Formula & Space group & System & experiment & Functional & Remark & Result \\
\hline
ordered Rb$_{0.5}$K$_{0.5}$SbF$_{4}$ & C2 & - & - & r²SCAN & - & mass per unit volume 3.829 g/cm3; mean NN distance 2.131 Å; lattice constant a 12.97 Å; lattice parameter β (conventional cell) 107.8 deg; avg. NN distance at the Sb site (4 neighbors) 2.016 Å \\
PbCd$_{3}$S$_{2}$Te$_{2}$ & P3m1 & keeping the HgCd$_{3}$S$_{2}$Te$_{2}$ lattice & - & r²SCAN & without LO-TO splitting & top zone-centre optical mode 278 cm^-1 \\
Y$_{2}$SiC$_{2}$N$_{6}$ & C2/m & - & - & SG4 & doubtful: it includes the strain energy of another functional's geometry & enthalpy of formation -0.63 eV per atom \\
NiTe$_{2}$ & Pa-3 & keeping the PdTe$_{2}$ lattice & unstrained NiTe2 (P-3m1): band gap 0 eV (a metal, no gap) & LDA & - & calculated energy gap 0.00 eV \\
RbIO$_{3}$ & Pmn2$_{1}$ & - & - & r²SCAN & - & strong-absorption onset (α = 10 μm⁻¹) 3.826 eV; power reflection coefficient at 589 nm 11.29 %; 589 nm refractive index 2.012; extinction coefficient at 589 nm 0.000; 193 nm refractive index 1.786; extinction coefficient at 193 nm 0.761 \\
LuCr$_{2}$Si$_{2}$ & I4/mmm & - & - & r²SCAN & without LO-TO splitting & top zone-centre optical mode 437 cm^-1 \\
Rh3Sn & Pm-3m & - & - & r²SCAN & - & resistivity ρ at 300 K 21.6 μΩ-cm \\
CaAuAs & P6$_{3}$mc & - & - & PBEsol & - & incompressibility 64 GPa \\
In$_{2}$Al$_{2}$As$_{3}$Sb & Cm & - & - & PBEsol & - & electron effective mass 0.04 m0 \\
AlBN$_{2}$ & Cm & - & - & LDA & - & volume 8.8 Å^3/atom \\
Nb$_{2}$Ru & P-3m1 & - & - & optB88-vdW & - & frequency of the lowest Γ-point optical mode (negative values denote imaginary frequencies) 151.7 cm^-1 \\
L12 Au$_{3}$Li & - & keeping the Au$_{3}$Cu lattice & - & r²SCAN & - & electronic DOS in a window of about ±0.2 eV centered on the Fermi energy 0.312 states/eV per atom; avg. Fermi velocity v$_{F}$ 7.912 10⁵ m/s; orientationally averaged unscreened plasma frequency 6.632 eV; bulk resistivity × MFP, directional mean 11.83 10⁻¹⁶ Ω m² \\
ordered Hg$_{0.75}$Zn$_{0.25}$S & R3m & - & - & r²SCAN & - & volume 24.3 Å^3/atom \\
PdNiGe & P4/nmm & - & - & r²SCAN & - & resistivity ρ at 300 K 11.7 μΩ-cm \\
La2CuC & Immm & - & - & PBEsol & - & resistivity ρ at 300 K 47.4 μΩ-cm \\
Ba$_{2}$AlNbO$_{6}$ & Fm-3m & [111] axis strained uniaxially by +2.4% & - & rMS-RPBEl & - & strain energy 6.353 meV per atom; uniaxial tensile stress (negative in compression) 6.751 GPa \\